DFT results

Al7PAs6 (space group #160) by PET-MAD-S 1.6 (machine-learned potential) => elastic constant C44 35.64 GPa, Hill-averaged Poisson ratio 0.256, HV (empirical estimate) 6.124 GPa, vL (polycrystal) 5.927 km/s, transverse sound velocity vt of the polycrystalline aggregate 3.395 km/s, Debye temperature from elastic constants 397.4 K
AgNb3 (space group #223) by r²SCAN => volume per atom 18 Å³ per atom
CdAg2SiSe2Te2 (space group #6) by HSE06 => E_f -0.4 eV atom⁻¹
VMoW2Te8 (space group #156) by r²SCAN+rVV10 => E_f -0.2 eV atom⁻¹
Mg2SrAs2O8 (space group #147) by r²SCAN => mass density 3.379 g/cm^3, nearest-neighbor distance averaged over all atoms 1.784 Å, unit-cell parameter a 5.435 Å, c lattice constant 7.954 Å, ⟨d⟩ from the As site to its 4 NNs 1.693 Å
MnFe2Pt2Pd5 (space group P4/mmm), on the lattice of MnFe2Pt2Ni5 by r²SCAN => magnetic moment per atom 1.2 Bohr magnetons per atom
beta-germanium monotelluride, under 2 GPa pressure by r²SCAN+SOC => volume per atom 26 Å³ per atom [experiment: GeTe (Fm-3m) at ambient pressure: volume = 27.27 Å³/atom (diffraction)]
K4Na2PBi (space group P-6m2) by HSE06 => theoretical electronic band gap 0.5 eV
CdPdMnTi (space group #47), biaxial ε∥ = +0.75%, (010) plane by MS0 (remark: doubtful) => magnetic moment per atom 0.4 Bohr magnetons per atom
Ag4Bi (space group C2/m) by MS-PBEl => E_f 0.0 eV atom⁻¹
Ba3SiS4O (space group R3m) by HSE06 => theoretical smallest valence-to-conduction band gap at the same k-point 3.919 eV
C10H4Cl4N2O2 (space group C2/c), at 4.5 GPa by r²SCAN+D3(BJ) => maximum distance from C to its first-shell neighbors 1.459 Å, volume change -17.43 %
MoZrHfO6 (space group #8) by rMS-RPBEl => largest atomic spin magnetic moment 1.742 Bohr magnetons
PbMgSe2 (space group #123) by BEEF-vdW => E_f -0.8 eV atom⁻¹
Mn3PdPt2 (space group #156) by LDA (remark: not the ground state; doubtful: it includes the strain energy of another functional's geometry) => E_f 0.3 eV atom⁻¹
In2N (space group P63mc) by PBEsol => volume per atom 17 Å³ per atom
Ga2In5AsSb6 (space group #160) by PET-OMat-S (machine-learned potential) => elastic constant C44 16.73 GPa, Hill-averaged Poisson ratio 0.284, HV (empirical estimate) 2.917 GPa, vL (polycrystal) 3.459 km/s, transverse sound velocity vt of the polycrystalline aggregate 1.900 km/s, Debye temperature from elastic constants 195.3 K
ErNiAs (space group F-43m) by HSE06 (remark: doubtful) => theoretical electronic band gap 0.6 eV
Hg2Cd4S3Se3 (space group P3m1), -0.8% biaxial strain in the (0001) plane by HSE06 => unit-cell parameter a 4.231 Å, c lattice constant 21.03 Å, mass density 6.030 g/cm^3, nearest-neighbor distance averaged over all atoms 2.582 Å, distance from sulfur to the closest atom in its first coordination shell 2.547 Å, maximum distance from S to its first-shell neighbors 2.581 Å
IrLaMgGe2 (space group #119), +1.2% uniaxial deformation along [001] by PBEsol => volume per atom 19 Å³ per atom
VZrCaSrO6 (space group #216) by PBEsol => density of states N(E) averaged over approximately EF ± 0.2 eV 0.316 states/eV per atom, spin polarization near EF 83.05 %, largest atomic spin magnetic moment 0.692 Bohr magnetons
SnZnMn6 (space group #6) by PBEsol => magnetic moment per atom 0.0 Bohr magnetons per atom
PdFe3Ir3 (space group #63), under 3 GPa pressure by r²SCAN => magnetic moment per atom 0.0 Bohr magnetons per atom
AgCuBa2Sb2 (space group #187), -2% uniaxial deformation along [11-20] by PET-MAD-S 1.6 (machine-learned potential) => volume per atom 30 Å³ per atom
B4N3P (space group #38) by vdW-DF2 => isotropic shear modulus μ (Hill approximation) 229.4 GPa, E_VRH 527.2 GPa, Hill-averaged Poisson ratio 0.149, HV (empirical estimate) 34.64 GPa, vL (polycrystal) 13.29 km/s
Rh3MnSc2 (space group #65) by r²SCAN => theoretical electronic band gap 0.0 eV
α-nitrogen (space group #205) by HSE06+D3(BJ) => theoretical electronic band gap 9.9 eV [experiment: N2 (Pa-3): optical gap = 8.5 eV (film, 6 K, VUV absorption)]
TaK3SeTe3 (space group #160), +1% uniaxial deformation along [0001] by MACE-MPA-0 (machine-learned potential) => energy relative to the unstrained structure 0.272 meV per atom, uniaxial stress σ (positive in tension) 0.217 GPa
zirconium triselenide (space group #63) by rev-vdW-DF2 => density of states N(E) averaged over approximately EF ± 0.2 eV 0.101 states/eV per atom
NiCu2 (space group #164) by WC => density of states N(E) averaged over approximately EF ± 0.2 eV 0.589 states/eV per atom, average Fermi velocity 4.806 10⁵ m/s
MnCdSe2 (space group #8) by mBJ => largest atomic spin magnetic moment 4.242 Bohr magnetons
BiIn2S4 (space group #74) by HSE06 (remark: doubtful: it includes the strain energy of another functional's geometry) => E_f -0.4 eV atom⁻¹